Simulation summary

trigonal HfZrVSe6 (P312, #149) / rev-vdW-DF2 / N(E) within ~0.2 eV of EF: 0.517 states/eV per atom / spin polarisation of the electronic states near the Fermi level: 81.28 % / largest atomic spin magnetic moment: 1.268 μ_B
B20 CrSi, -3% [110] uniaxial strain / DFT (LDA) / N(E) within ~0.2 eV of EF: 1.045 states/eV per atom
ZnCuSn2O6 (R3) / DFT-PBEsol / N(E) within ~0.2 eV of EF: 0.405 states/eV per atom / spin polarisation of the electronic states near the Fermi level: -99.96 % / largest atomic spin magnetic moment: 0.624 μ_B
rutile VO2 (P42/mnm) / DFT-PBEsol / N(E) within ~0.2 eV of EF: 0.507 states/eV per atom / spin polarisation of the electronic states near the Fermi level: 81.73 % / largest atomic spin magnetic moment: 0.861 μ_B
trigonal VMo2Se6 (P-31m, #162) / DFT-HSE06 / N(E) within ~0.2 eV of EF: 0.231 states/eV per atom
rhombohedral Ga2B2N3Sb (R3m, #160) / rev-vdW-DF2 / N(E) within ~0.2 eV of EF: 0.115 states/eV per atom
tetragonal RuRh2Al3 (P4/mmm, #123) / vdW-DF-cx / N(E) within ~0.2 eV of EF: 0.271 states/eV per atom
tetragonal HfZrIr2Co2In2 (P-4m2, #115), -1.6% isotropic strain within the (001) plane / PBEsol+SOC / N(E) within ~0.2 eV of EF: 0.487 states/eV per atom / largest atomic spin magnetic moment: 0.892 μ_B / largest magnitude of the atomic orbital moment μL: 0.018 μ_B
rhombohedral ordered TiSe1.5Te0.5 (R3m, #160) / DFT (LDA) / N(E) within ~0.2 eV of EF: 0.695 states/eV per atom
trigonal Zn3PrBi2 (P-3m1, #164), +1.2% isotropic strain within the (0001) plane / DFT-PBEsol / N(E) within ~0.2 eV of EF: 1.547 states/eV per atom / spin polarisation of the electronic states near the Fermi level: 79.12 % / largest atomic spin magnetic moment: 2.124 μ_B / energy relative to the unstrained structure: 2.195 meV atom⁻¹ / average of the two in-plane principal stresses (tension taken as positive): 1.406 GPa
tetragonal Co4Ag3 (I4/mmm, #139) / DFT-PBEsol / N(E) within ~0.2 eV of EF: 0.752 states/eV per atom / spin polarisation of the electronic states near the Fermi level: -59.77 % / largest atomic spin magnetic moment: 1.649 μ_B
MgLa2MoO6 (R-3) / WC / N(E) within ~0.2 eV of EF: 0.450 states/eV per atom / spin polarisation of the electronic states near the Fermi level: 100 % / largest atomic spin magnetic moment: 1.190 μ_B
TiIr2Al (Fm-3m) / GAM / N(E) within ~0.2 eV of EF: 1.111 states/eV per atom / average Fermi velocity: 2.305 10⁵ m/s
AgCuCl6 (R-3), at 3 GPa / DFT-r2SCAN / N(E) within ~0.2 eV of EF: 0.814 states/eV per atom
orthorhombic VFeCoNi (Pmmm, #47), cell parameters taken from VFeCoAg / DFT (LDA) (remark: doubtful) / N(E) within ~0.2 eV of EF: 0.675 states/eV per atom / average Fermi velocity: 2.543 10⁵ m/s / spin polarisation of the electronic states near the Fermi level: -79.96 % / largest atomic spin magnetic moment: 1.924 μ_B
trigonal NbSn2S5Se (P3m1, #156), -1.5% [11-20] uniaxial strain / rev-vdW-DF2 / N(E) within ~0.2 eV of EF: 0.272 states/eV per atom / energy relative to the unstrained structure: 1.978 meV atom⁻¹ / longitudinal stress in uniaxial tension (+) or compression (−): -1.887 GPa
trigonal KSc2I6 (P-31m, #162) / rSCAN / N(E) within ~0.2 eV of EF: 1.240 states/eV per atom
hexagonal Fe3AlSn2 (P6/mmm, #191) / WC / N(E) within ~0.2 eV of EF: 0.542 states/eV per atom / spin polarisation of the electronic states near the Fermi level: -51.96 % / largest atomic spin magnetic moment: 1.714 μ_B / orbital moment m_orb of the most strongly magnetic element: 0.080 μ_B
ScTi3Si2 (Fmm2) / DFT (LDA) / N(E) within ~0.2 eV of EF: 0.970 states/eV per atom
tetragonal Ti5RuFe4 (P4/mmm, #123), +2.4% [110] uniaxial strain / DFT (LDA) / N(E) within ~0.2 eV of EF: 0.381 states/eV per atom
tetragonal LaSiBi2 (P4/mmm, #123), cell parameters taken from LaGeBi2 / r2SCAN+rVV10 (remark: doubtful) / N(E) within ~0.2 eV of EF: 0.632 states/eV per atom / average Fermi velocity: 6.857 10⁵ m/s
FeB (Cmcm), +1% uniaxial strain along [010] / r2SCAN-L / N(E) within ~0.2 eV of EF: 0.707 states/eV per atom / average Fermi velocity: 3.003 10⁵ m/s / spin polarisation of the electronic states near the Fermi level: -43.02 % / largest atomic spin magnetic moment: 1.511 μ_B; vs experimental value: unstrained FeB (Pnma): ordered moment 1.1 μB (for Fe, 4 K, magnetisation)
orthorhombic ZrVPd2Si4 (Pmmm, #47) / DFT-r2SCAN / N(E) within ~0.2 eV of EF: 0.475 states/eV per atom
hexagonal Pt2PbGa2 (P63/mmc, #194) / PBEsol+SOC / N(E) within ~0.2 eV of EF: 0.369 states/eV per atom
tetragonal Y2NiZn (P4/mmm, #123) / HISS / N(E) within ~0.2 eV of EF: 0.530 states/eV per atom / average Fermi velocity: 5.102 10⁵ m/s / modulus of rigidity (Hill average): 33.02 GPa / VRH-averaged elastic modulus E: 86.23 GPa / single-crystal elastic constant C11: 126.8 GPa / single-crystal elastic constant C12: 49.37 GPa
orthorhombic Ag2Se3 (Immm, #71) / DFT-r2SCAN / N(E) within ~0.2 eV of EF: 0.331 states/eV per atom
orthorhombic HgZnSeTe (Pmn21, #31), -1% [100] uniaxial strain / DFT-PBEsol / N(E) within ~0.2 eV of EF: 0.021 states/eV per atom / energy relative to the unstrained structure: 0.465 meV atom⁻¹ / longitudinal stress in uniaxial tension (+) or compression (−): -0.499 GPa
Al, +2.25% shear, axes [001] and [110] / mTASK / N(E) within ~0.2 eV of EF: 0.283 states/eV per atom / average Fermi velocity: 17.14 10⁵ m/s
tetragonal TaAg8 (I4/mmm, #139), under 8 GPa pressure / DFT-PBEsol / N(E) within ~0.2 eV of EF: 0.381 states/eV per atom
monoclinic LaY2Co4In2 (C2/m, #12) / DFT-PBEsol (remark: doubtful: the average over energy may be far from the value at the Fermi level itself, and can even change the other way) / N(E) within ~0.2 eV of EF: 0.934 states/eV per atom
rhombohedral Ta7Mo (R-3m, #166), uniaxial [1-100] strain of +3.6%, laterally clamped / DFT-r2SCAN / N(E) within ~0.2 eV of EF: 1.185 states/eV per atom / energy relative to the unstrained structure: 19.58 meV atom⁻¹ / longitudinal stress in uniaxial tension (+) or compression (−): 9.480 GPa
trigonal V2TiS4Se2 (P3m1, #156) / rev-vdW-DF2 / N(E) within ~0.2 eV of EF: 0.533 states/eV per atom / spin polarisation of the electronic states near the Fermi level: -42.10 % / largest atomic spin magnetic moment: 0.729 μ_B